With rev-vdW-DF2, we obtain for PtPdTeSe3 (Pc) (+2% biaxial strain in the (001) plane) an average volume per atom of 23.4 Å^3/atom.
Calculations on CdZn₂O₃ (P3m1) with DFT-PBE (remark: doubtful: the gap is so narrow that the bands may be crossed or inverted) yield a calculated band gap of 0.10 eV.
With DFT-PBE, we obtain for CaCu₃Pt₄O₁₂ (Im3̄) a density of 9.106 g cm⁻³, a ⟨dNN⟩ of 1.994 Å, a unit-cell edge length a of 7.599 Å and a ⟨dNN⟩ (Pt site, 6-fold coordination) of 2.049 Å. As measured, CaCu3Pt4O12 (Im-3) has a = 7.489 Å (diffraction).
With RPBE, we obtain for Zn₃As₂ (Pn3̄m) (pressurized to 6 GPa) (remark: doubtful: the pseudopotential, basis or grid may have caused an error) an average volume per atom of 19.7 Å^3/atom. As measured, Zn3As2 (Pn-3m) at ambient pressure has a volume of 19.61 Å³/atom (diffraction).
Calculations on ScPb₂NbO₆ (Pmm2) (+1.5% axial strain in the [010] direction) with MACE-MPA-0+D3(BJ) (machine-learned potential) yield an average volume per atom of 14.1 Å^3/atom.
Calculations on Ta (Fm-3m) with EAM (force field) (remark: doubtful: the cell is unstable against strain in DFT) yield an elastic stiffness c11 of 71.28 GPa, an elastic stiffness c12 of 148.3 GPa and an elastic stiffness c44 of 69.47 GPa.
Calculations on Ag2TaNbO6 (R3) (+1% biaxial strain in the (0001) plane) with DFT-PBE yield an ε⊥ (normal to the (0001) plane) of -0.950 %.
Calculations on NbWAl (P6̄m2) with PW91 yield an average volume per atom of 17.0 Å^3/atom.
Calculations on Hf₂Ni₂Sn (P4/mbm) (+0.75% axial strain in the [100] direction) with DFT-PBE yield a near-Fermi-level density of states (DOS, window half-width ≈ 0.2 eV) of 0.433 states/eV per atom, a strain energy per atom of 0.428 meV per atom and an axial stress under uniaxial loading (tensile positive) of 1.078 GPa.
With DFT (LDA), we obtain for Zn₃SeTe₂ (Imm2) an isotropic aggregate VS of 2.193 km/s and a Debye temperature ΘD from the average sound velocity of 248.1 K.
With HSE06@PBE, we obtain for Cd₂SSe (I2₁2₁2₁) (-1% (001) biaxial strain) (remark: doubtful: the k-mesh, or the interpolation on it, may be too coarse) a calculated lowest direct band-gap energy E_dir of 1.611 eV.
With DFT-PBE, we obtain for ScAgS2 (R3m) (+3% shear strain between [0001] and [11-20]) a calculated band gap of 1.06 eV.
Calculations on GaAlN₂ (P3m1) (-1% axial strain in the [112̄0] direction) with GW (G₀W₀@PBEsol) yield a calculated lowest direct band-gap energy E_dir of 4.292 eV.
With EAM (force field), we obtain for Ti₃W₂Al₁₁ (P4mm) (-2.4% axial strain in the [110] direction) a strain energy per atom of 3.194 meV per atom and an axial stress under uniaxial loading (tensile positive) of -2.645 GPa.
With r2SCAN+D3(BJ), we obtain for NbW₃S₈ (Imm2) a d_max from S to its first coordination shell of 2.455 Å.
Calculations on MgZnO₂ (R3̄m) (-3% (0001) biaxial strain) with rev-vdW-DF2 yield a strain energy per atom of 19.88 meV per atom and a mean in-plane stress (negative in compression) of -11.40 GPa.
Calculations on AuIn2 (Fm-3m) with DFT (LDA) yield an average volume per atom of 22.5 Å^3/atom. Measurements on AuIn2 (Fm-3m) find a volume of 22.91 Å³/atom (diffraction).
Calculations on Ta₂NbMoP₄ (Pm) with DFT-r2SCAN (remark: doubtful: it includes the strain energy of another functional's geometry) yield an enthalpy of formation of -0.84 eV/atom.
With RPBE+D3, we obtain for Hg₂ZnTe₃ (C2) (ε_biax = +2% in the (001) plane, all other strains zero) a calculated lowest direct band-gap energy E_dir of 0.921 eV.
With DFT-PBEsol, we obtain for ZnSnN2 (P3m1) an average volume per atom of 13.5 Å^3/atom.
Calculations on Sr₂GaVN₄ (P4mm) with DFT-PBEsol yield an average volume per atom of 13.7 Å^3/atom.
With GLLB-SC, we obtain for HfTi₃O₈ (Cmmm) (ε_biax = +3% in the (100) plane, all other strains zero) (remark: doubtful) an average electron effective mass of 1.49 m0.
With DFT-PBEsol, we obtain for TiCoBi (F4̄3m) a calculated band gap of 0.93 eV.
Calculations on rutile HfO₂ with DFT-PBE (remark: doubtful: it includes the strain energy of another functional's geometry) yield an enthalpy of formation of -3.51 eV/atom. In experiments on HfO2 (phase not stated), the formation enthalpy is -1113 kJ/mol (298 K).
Calculations on a sheet of MgCdCl4 (+4% uniaxial strain in its plane, at right angles to a shortest lattice vector, other dimensions held) with PET-OMAD-S+D3(BJ) (machine-learned potential) yield a strain energy per atom of 6.558 meV per atom and a uniaxial membrane stress (negative in compression) of 1.284 N/m.
With DFT-PBE, we obtain for CdAg (Pm-3m) (on the lattice of MgAg) a near-Fermi-level density of states (DOS, window half-width ≈ 0.2 eV) of 0.254 states/eV per atom, a ⟨vF⟩ of 14.56 10⁵ m/s, an arithmetic mean of the Voigt and Reuss shear moduli of 21.42 GPa, a modulus of elasticity (Hill average) of 59.92 GPa, an elastic stiffness c11 of 102.7 GPa and an elastic stiffness c12 of 96.60 GPa.
With SevenNet-l3i5 (machine-learned potential), we obtain for Ta3Nb2C5 (Cm) (+0.5% uniaxial strain along [001]) an average volume per atom of 11.7 Å^3/atom.
With PET-OMat-S (machine-learned potential), we obtain for fluorite-type LuH₂ (-2% (001) biaxial strain) a strain energy per atom of 3.688 meV per atom and a mean in-plane stress (negative in compression) of -2.938 GPa.
With DFT-PBEsol, we obtain for Co₃Fe (C2/m) a unit-cell edge length a of 8.170 Å, a lattice parameter b of 2.467 Å, a unit-cell edge length c of 4.265 Å, a density of 9.127 g cm⁻³, a ⟨dNN⟩ of 2.441 Å and an interaxial angle β in the conventional cell of 100.0 deg.
Calculations on ZrTi₂CrC₄ (C2/m) with PET-OMat-S (machine-learned potential) yield an average volume per atom of 10.5 Å^3/atom.
Calculations on wurtzite SnC (P63mc) with DFT-PBE yield an average electron effective mass of 0.08 m0.
With PW91, we obtain for Cd₃S₂Se (Cm) a directionally averaged hole effective mass (harmonic mean) of 0.272 m0.